Simulation summary

We ran PBEsol on Mo3Rh2Cu3 (P-4m2) and found that its density of states within about 0.2 eV of the Fermi energy is 0.803 states/eV per atom, its Voigt–Reuss–Hill shear modulus is 75.30 GPa, its isotropic Young's modulus in the Voigt–Reuss–Hill (VRH) scheme is 204.4 GPa, its C11 is 278.4 GPa, its C12 is 205.9 GPa and its C13 is 215.8 GPa. When AgCr4NiSe8 (F-43m) is calculated with OFR2 (remark: doubtful), the density of states within about 0.4 eV of the Fermi energy is 0.424 states/eV per atom, the electron spin polarization in an energy window around EF is 58.50 % and the largest single-site spin moment (m_max) is 2.855 Bohr magnetons. We ran SCAN on Pt6AuMn (Fm-3m) (remark: not the ground state) and found that its E_f is -0.23 eV atom⁻¹. We ran PET-OMAD-S (machine-learned potential) on YB2C2 (I4/mcm) and found that its Voigt–Reuss–Hill shear modulus is 123.0 GPa, its isotropic Young's modulus in the Voigt–Reuss–Hill (VRH) scheme is 301.1 GPa, its C11 is 511.8 GPa, its C12 is 197.2 GPa, its C13 is 55.43 GPa and its C33 is 210.8 GPa. When YB2C2 (P4/mbm) is measured, the shear modulus is 87 GPa (polycrystal) and the Young's modulus is 207 GPa (polycrystal). We ran MACE-MPA-0 (machine-learned potential) on CdZn4O5 (I-4m2) and found that its C44 is 48.65 GPa, its Hill-averaged Poisson ratio is 0.369, its vL (polycrystal) is 5.329 km s⁻¹, its transverse acoustic velocity vT in polycrystalline form is 2.426 km s⁻¹ and its θD from elastic constants is 344.2 K. We ran PET-OMat-S (machine-learned potential) on In2GaP2Sb (I-4m2) (at 0.5 GPa) and found that its lattice thermal conductivity (κxx + κyy + κzz)/3 at room temperature is 8.643 W/m-K, its lattice thermal conductivity perpendicular to the c axis at room temperature is 10.29 W/m-K and its isotropic average of the lattice thermal conductivity tensor at room temperature in the absence of isotopic disorder is 8.718 W/m-K. When BeZnS2 (P-4m2) is calculated with PBEsol, the cell length a is 3.584 Å, the unit cell dimension c is 5.151 Å, the mass density is 3.475 g/cm³, the mean nearest-neighbor separation is 2.168 Å, the shortest Zn–neighbor distance in the first coordination shell is 2.294 Å and the longest Zn bond length in the first coordination shell is 2.294 Å. We ran LDA on FeF4 (Cmmm) (+1.5% uniaxial strain along [100]) (remark: not the ground state) and found that its largest single-site spin moment (m_max) is 3.085 Bohr magnetons. We ran rVV10 on SnPt2S2Se4 (C2) (remark: without LO-TO splitting) and found that its top zone-centre optical mode is 288 cm-1. We ran PET-MAD-S 1.6 (machine-learned potential) on Mo2GeSi3 (Amm2) and found that its Voigt–Reuss–Hill shear modulus is 173.8 GPa, its isotropic Young's modulus in the Voigt–Reuss–Hill (VRH) scheme is 396.3 GPa, its Hill-averaged Poisson ratio is 0.140, its vL (polycrystal) is 7.678 km s⁻¹, its transverse acoustic velocity vT in polycrystalline form is 4.966 km s⁻¹ and its θD from elastic constants is 678.0 K. When Li3Lu2ScTe6 (P-31m) is calculated with mBJ, the calculated minimum direct band gap is 1.820 eV. When Ba2Ta2O7 (Imma) is calculated with DD-r2SCANH, the calculated Eg is 5.24 eV. We ran HSE06 on Cs2KMoF6 (Fm-3m) and found that its largest single-site spin moment (m_max) is 1.994 Bohr magnetons. We ran PBEsol on LaCuSi3 (I4mm) and found that its min. optical phonon freq. at Γ (imag. as negative) is 116.7 cm-1. When CsN3 (P4/mmm) is calculated with SevenNet-l3i5+D3(BJ) (machine-learned potential), the min. optical phonon freq. at Γ (imag. as negative) is 75.14 cm-1. We ran vdW-DF-cx on CsNaSe (P-6m2) and found that its volume per atom is 35.5 A^3/atom. In the lab, CsNaSe (P4/nmm) shows a volume of 33.56 Å³/atom (diffraction).